Calculations on YSc3AlN5 (yttrium scandium aluminum nitride) (space group Cm) (-0.5% biaxial strain in the (010) plane) with SCAN yield a volume of 12 Å³/atom.
With GFN1-xTB (tight binding), we obtain for Ti2O3 (titanium oxide) (space group R-3m) (at 6 GPa) a volume of 16 Å³/atom. Experimentally, Ti2O3 (R-3c) at ambient pressure has a volume of 10.53 Å³/atom (diffraction).
With GFN1-xTB (tight binding), we obtain for Si2CGe (space group P3m1) a volume of 17 Å³/atom.
Calculations on SiSn (space group P3m1) with GFN1-xTB (tight binding) yield a volume of 27 Å³/atom.
Calculations on cubic perovskite LaAlO3 (+4.5% biaxial strain in the (111) plane) with DFT-PBE yield a volume of 12 Å³/atom. In the lab, unstrained LaAlO3 (Pm-3m) shows a volume of 11.08 Å³/atom (diffraction).
Calculations on MnCoAs (manganese cobalt arsenide) (space group P4/nmm) (+2% biaxial strain in the (001) plane) with DFT-PBEsol yield a volume of 13 Å³/atom.
With DFT-PBEsol, we obtain for luzonite-type Ga3InP4 (space group P-43m) a volume of 21 Å³/atom.
With MACE-MPA-0 (machine-learned potential), we obtain for ordered ScGa0.5Al0.5Se3 (space group R3) a volume of 24 Å³/atom.
With SevenNet-0 (machine-learned potential), we obtain for CdSrNF (space group R3m) (remark: doubtful: it relaxed to a cell whose proportions differ from the given one's by over 8%) a volume of 19 Å³/atom.
With rigid-ion Morse (force field), we obtain for ordered ZrGe0.5Si0.5O4 (space group P-4m2) a volume of 25 Å³/atom.
Calculations on Ni6MgAlC2 (nickel magnesium aluminum carbide) (space group P4/mmm) with AM05 yield a volume of 11 Å³/atom.
With DFT-PBE, we obtain for α-NaOH (space group Cmcm) a volume of 11 Å³/atom. Experiment gives NaOH (P21/m) a volume of 10.98 Å³/atom (diffraction).
Calculations on ordered In0.5Ga0.5As (space group P3m1) with DFT-PBEsol yield a volume of 25 Å³/atom.
Calculations on intermetallic AuGa2 (space group Fm-3m) with DFT-r2SCAN yield a volume of 19 Å³/atom. Experimentally, it has a volume of 18.57 Å³/atom (diffraction).
Calculations on ZrSiO4 (space group F-43m) with DFT-PBE yield a volume of 24 Å³/atom. Experiment gives ZrSiO4 (I41/amd) a volume of 10.88 Å³/atom (diffraction).
Calculations on TiWO5 (titanium tungsten oxide) (space group Pm) with PET-OMat-S (machine-learned potential) yield a volume of 13 Å³/atom.
With DFT-PBE, we obtain for anti-CdI2-type Ta2C a volume of 14 Å³/atom. As measured, Ta2C (P-3m1) has a volume of 13.77 Å³/atom (293 K, diffraction).
With PET-MAD-S 1.6+D3(BJ) (machine-learned potential), we obtain for LiBiSn2O6 (lithium bismuth tin oxide) (space group R3) (at 6 GPa) a volume of 12 Å³/atom.
Calculations on Co2NiSi6 (space group P-3m1) with PET-OMAD-S (machine-learned potential) yield a volume of 13 Å³/atom.
Calculations on AuAg2In3 (space group Amm2) with DFT (LDA) yield a volume of 19 Å³/atom.
Calculations on MgY2Te4 (space group P-6m2) with DFT (LDA) yield a volume of 38 Å³/atom.
With PET-OMat-S (machine-learned potential), we obtain for ordered PbHf0.5Zr0.5O3 (space group I4mm) (+1% biaxial strain in the (110) plane) a volume of 15 Å³/atom.
Calculations on B31 NiSi (-1% biaxial strain in the (010) plane) with MACE-MPA-0 (machine-learned potential) yield a volume of 12 Å³/atom. In experiments on unstrained NiSi (Pnma), the volume is 12.10 Å³/atom (diffraction).
Calculations on RbAu (space group Pm-3m) with DFT-r2SCAN yield a volume of 34 Å³/atom. Measurements on it find a volume of 34.41 Å³/atom (293 K, diffraction).
Calculations on Cu2InScO4 (copper indium scandium oxide) (space group P2/m) with MACE-MPA-0+D3(BJ) (machine-learned potential) yield a volume of 13 Å³/atom.
Calculations on In2GaP2As (space group P3m1) (+3% biaxial strain in the (10-10) plane) with DFT-PBEsol yield a volume of 25 Å³/atom.
With DFT-r2SCAN, we obtain for YAlO3 (yttrium aluminum oxide) (space group R3m) a volume of 10 Å³/atom. Experiment gives YAlO3 (P63/mmc) a volume of 12.34 Å³/atom (diffraction).
With DFT-PBE, we obtain for intermetallic Pt2Al3 (space group P-3m1) a volume of 16 Å³/atom.
Calculations on intermetallic PtNiCu3 (space group R3m) (+1% biaxial strain in the (0001) plane) with DFT-PBEsol yield a volume of 12 Å³/atom.
With DFT (LDA), we obtain for orthorhombic NaTaO3 (space group Pnma) (+2% uniaxial strain along [001]) a volume of 11 Å³/atom. In experiments on unstrained NaTaO3 (Pnma), the volume is 11.74 Å³/atom (diffraction).
With DFT (LDA), we obtain for cubic perovskite SrSnO3 a volume of 13 Å³/atom. Measurements on SrSnO3 (Pnma) find a volume of 13.13 Å³/atom (diffraction).
With DFT-PBEsol, we obtain for Sr3Ru2S7 (strontium ruthenium sulfide) (space group C2/m) a volume of 21 Å³/atom.